Computed values

tetragonal tungsten oxytetrachloride (WOCl4) in I4, (001) biaxial strain, ε = +0.5%
functional: r2SCAN+rVV10
volume: 23.3 Å3/atom
measured: unstrained WOCl4 (I4): volume 23.94 Å³/atom (diffraction)

tetragonal gallium arsenide (GaAs) in P4_2/mnm
functional: PBEsol
formation enthalpy: -0.23 eV/atom
measured: GaAs (zincblende, F-43m): formation enthalpy -74.1 kJ/mol, or -0.384 eV/atom (298.15 K)

tetragonal Ta2HfW5 intermetallic in P-4m2
functional: PBEsol
volume: 16.5 Å3/atom

trigonal In5AlN6 (indium aluminum nitride) in P3m1
functional: r2SCAN
remark: without LO-TO splitting
top zone-centre optical mode: 759 cm-1

orthorhombic ordered Sn0.25Ge0.75O2 in Immm
functional: r2SCAN
static dielectric constant: 14.6

trigonal NbVN2 (niobium vanadium nitride) in P3m1, at the lattice parameters of NbAlN2
functional: rVV10
D(E) averaged from about 0.2 eV below to about 0.2 eV above EF: 0.687 states/eV per atom
mean magnitude of the group velocity on the Fermi surface: 2.551 10⁵ m/s

cubic ordered BaZr0.5Ti0.5Se3 in Fm-3m
functional: LDA
computed energy band gap: 0.00 eV

trigonal ordered W0.5Mo0.5SiC2 in P3m1
functional: PET-OMat-S (machine-learned potential)
formation enthalpy: 0.18 eV/atom

trigonal RbLiZrF6 (rubidium lithium zirconium fluoride) in P312
functional: PBEsol
remark: doubtful
directional harmonic mean hole mass ⟨1/mh*⟩⁻¹: 5.879 m_e

rhombohedral ordered KBa0.5Sr0.5I3 in R3, (0001) biaxial strain, ε = -1.5%
functional: r2SCAN
remark: without LO-TO splitting
top zone-centre optical mode: 122 cm-1

tetragonal beryllium telluride (BeTe) in P4_2/mnm, 1 GPa
functional: RS-DDH
computed minimum direct band gap: 2.999 eV
measured: BeTe (zinc blende, F-43m) at ambient pressure: smallest direct gap 4.1 eV (300 K, optical reflection)

cubic Fe3PdO (iron palladium oxide) in Pm-3m
functional: r2SCAN
lowest q = 0 optical phonon frequency ν_opt (minus sign if imaginary): 97.14 cm-1

vacancy-ordered double perovskite cesium hafnium bromide, starting from the Fm-3m structure
functional: r2SCANh
computed energy band gap: 4.36 eV

triclinic Na2HgSnSeS3 in P1
functional: r2SCAN
polycrystalline longitudinal sound velocity: 3.123 km/s
transverse sound velocity vt of the polycrystalline aggregate: 1.389 km/s
Debye temperature ΘD from the average sound velocity: 153.9 K

trigonal Ru2Al intermetallic in P-3m1
functional: PBEsol
remark: not the ground state
magnetic moment per atom: 0.33 μB/atom

orthorhombic ScLaSi2 (scandium lanthanum silicide) in Amm2
functional: PET-OMat-S (machine-learned potential)
remark: without LO-TO splitting
top zone-centre optical mode: 346 cm-1

ilmenite-type lithium niobate in R-3
functional: G0W0+BSE
EB of the lowest-lying direct exciton: 1.190 eV
lowest bright exciton energy: 4.771 eV
n at 589 nm including e–h interaction: 2.113
measured: LiNbO3 (R3c): refractive index 2.31 (average index)

rhombohedral CrRu2Pb intermetallic in R-3m
functional: LDA
magnetic moment per atom: 0.00 μB/atom

rhombohedral InGeTe2 in R-3m, (0001) biaxial strain, ε = +1.5%
functional: BEEF-vdW
D(E) averaged from about 0.2 eV below to about 0.2 eV above EF: 0.495 states/eV per atom
mean magnitude of the group velocity on the Fermi surface: 6.536 10⁵ m/s
total energy per atom referenced to zero strain: 2.109 meV/atom
average in-plane normal stress (+ tensile, − compressive): 0.729 GPa

hexagonal Mg5ZnO6 (magnesium zinc oxide) in P-6m2
functional: PBE0-1/3
computed energy band gap: 5.90 eV

wurtzite boron phosphide, (10-10) biaxial strain, ε = +1.5%
functional: r2SCAN0
computed energy band gap: 2.51 eV
measured: unstrained BP (F-43m): band gap 2.0 eV (298 K)

tetragonal MgAgVO4 (magnesium silver vanadium oxide) in I-4
functional: PET-OMat-S (machine-learned potential)
C44: 20.47 GPa
VRH Poisson's ratio: 0.332
polycrystalline longitudinal sound velocity: 4.455 km/s
transverse sound velocity vt of the polycrystalline aggregate: 2.232 km/s
Debye temperature ΘD from the average sound velocity: 295.6 K

cubic Pt7Pd intermetallic in Fm-3m
functional: PBEsol
lowest q = 0 optical phonon frequency ν_opt (minus sign if imaginary): 95.44 cm-1
electron-phonon mass enhancement parameter λ: 0.464
electronic mean free path ℓ at 300 K: 5.782 nm

HfO2 in P42/nmc, +4.5% uniaxial strain along [001], other dimensions held
functional: HSE06
computed energy band gap: 6.44 eV
measured: unstrained HfO2 (monoclinic, P21/c): band gap 5.7 eV